DFT results

Crystal & Symmetry & Case & experimental value & Method & Result \\
\hline
1T-TaS$_2$ & - & - & TaS2 (phase not stated): formation enthalpy = -354 kJ/mol (298.15 K) & r²SCAN+D3(BJ) & ΔE$_f$ -1.26 eV per atom \\
Ga$_2$YSb & P4/mmm, #123 & - & - & SevenNet-l3i5 (machine-learned potential) & Voigt–Reuss–Hill shear modulus 11.96 GPa; aggregate Young's modulus Y (VRH) 33.49 GPa; elastic tensor component C$_{11}$ 72.24 GPa; elastic tensor component C$_{12}$ 54.55 GPa; elastic tensor component C$_{13}$ 48.02 GPa; elastic tensor component C$_{33}$ 63.51 GPa \\
Cu2ZnPbS4 & Ama2 & - & - & MACE-MPA-0 (machine-learned potential) & bulk modulus B$_0$ 58 GPa \\
AlIn$_2$N$_3$ & P3m1, #156 & +0.5% strain applied along the [0001] axis & - & HSE06@PBE & calculated E$_{gap}$ 1.28 eV \\
AlZr$_4$N$_5$ & R$\bar{3}$m, #166 & - & - & MACE-MPA-0 (machine-learned potential) & cell volume per atom 11.6 Å3/atom \\
β-HgS & - & (001)-plane biaxial strain: +0.75% & HgS (F-43m): optical gap = 0.54 eV (film, absorption edge from transmission and reflection) & HSE & calculated lowest direct band-gap energy E$_{dir}$ 0.369 eV \\
Sr2Bi2S7 & Imma & at 2 GPa & - & HLE17 & calculated E$_{gap}$ 0.00 eV \\
Pt4CoAl5 & P4/mmm & on the lattice of Rh4CoAl5 & - & LDA & net magnetic moment μ 0.04 Bohr magnetons per atom \\
α-tetrathiafulvalene (C$_6$H$_4$S$_4$) & P2$_1$/c, #14 & - & - & rVV10 & harmonic mean of the directional hole effective masses 2.033 m_e \\
CdAgRbS$_2$ & P2/c, #13 & - & - & OFR2 & CBM effective mass 0.36 m_e \\
Pu$_2$O$_2$S & P$\bar{3}$m1, #164 & +2.4% strain applied along the [0001] axis & - & GGA-PBEsol & max. atomic spin moment m$_s$ 4.201 μB; E$_{strained}$ − E$_{unstrained}$ 4.249 meV/atom; σ (uniaxial, tension positive) 3.443 GPa \\
Sc$_2$SSe$_2$ & R3m, #160 & - & - & vdW-DF2 & cell volume per atom 25.4 Å3/atom \\